Simulation summary

With PBEsol+D3(BJ), we obtain for a 2D sheet of ordered SnS0.5Se1.5 in P21/m (2-layer-thick film) a calculated band gap of 0.73 eV.
Calculations on the (010) surface of orthorhombic CaCl2 in Pnnm (16.2 Å film) with HSE06@PBE yield a calculated band gap of 6.84 eV. Experiment gives bulk CaCl2 (Pnnm) a band gap of 10.5 eV (single crystal, XPS and quantum yield).
With HSE06, we obtain for InAs (indium(III) arsenide) a calculated band gap of 0.24 eV. Measurements on it find a band gap of 0.36 eV (sphalerite, at Γ).
With HSE06@PBE, we obtain for the α-germanium monotelluride (11-20) surface (8.4 Å thick film) a calculated band gap of 1.05 eV. In the lab, bulk GeTe (distorted rock salt, R3m) shows a band gap of 0.6 eV.
Calculations on a (001) thin film of Co2Fe (t_film ≈ 8 Å, surface ∥ parent {0001}_hex, Mn replacing the outermost Fe) with optB88-vdW yield a calculated band gap of 0.00 eV.
Calculations on a 2D sheet of PbCdO2 in P4mm (1 monolayer) with PBE0@PBE yield a calculated band gap of 3.49 eV.
With GFN1-xTB (tight binding), we obtain for a 2D sheet of ZrWSe4 a calculated band gap of 0.21 eV.
With PBE, we obtain for the Na6SiTe (11-20) surface in P-6m2 (5.3 Å thick film) a calculated band gap of 0.00 eV.
With PBE, we obtain for the AuCu3-type Sn3Y (111) surface in Pm-3m (13.4 Å thick film) a calculated band gap of 0.00 eV.
Calculations on the (11-20) facet of Ca2N (dicalcium nitride) in R-3m (3.6 Å thick film) with PBE yield a calculated band gap of 0.00 eV.
Calculations on the ordered Ga0.5Al0.5Sb (11-20) surface in R3m (8.6 Å thick film) with HSE06@PBE yield a calculated band gap of 1.14 eV.
With optB88-vdW, we obtain for a 2D sheet of GeBiSbSe4 in R3m (1 monolayer) (remark: doubtful: the gap is so narrow that the bands may be crossed or inverted) a calculated band gap of 0.07 eV.
With PW91, we obtain for PtHfSi in F-43m a calculated band gap of 1.29 eV.
Calculations on PdIr3 in Pm-3m with PBE yield a calculated band gap of 0.00 eV.
With PBE, we obtain for YAlO3 in P3m1 a calculated band gap of 3.16 eV.
Calculations on alpha-quartz beryllium fluoride with HSE06@PBE yield a calculated band gap of 10.87 eV.